{"formula": "cubic tin(II) telluride", "xc": "r²SCANh", "remark": "negative for an imaginary frequency, so the structure is unstable in this method", "TO(Γ) frequency [cm⁻¹]": -66.1, "experiment": "zone-centre TO phonon 3.2 meV (rock salt, 4 K)"}
{"formula": "CaC2-type potassium superoxide", "xc": "optB88-vdW", "O spin moment [μ_B]": 0.33}
{"formula": "C15 ScIr2", "xc": "HSEsol", "ΔH_f [eV atom⁻¹]": -0.8, "experiment": "formation enthalpy -198.9 kJ/mol (powder, direct synthesis calorimetry)"}
{"formula": "B1 calcium sulfide", "xc": "OFR2", "remark": "without LO-TO splitting", "maximum zone-center phonon frequency (no LO-TO splitting) [cm⁻¹]": 235, "experiment": "highest zone-centre phonon 229 cm⁻¹ (single crystal, infrared reflection)"}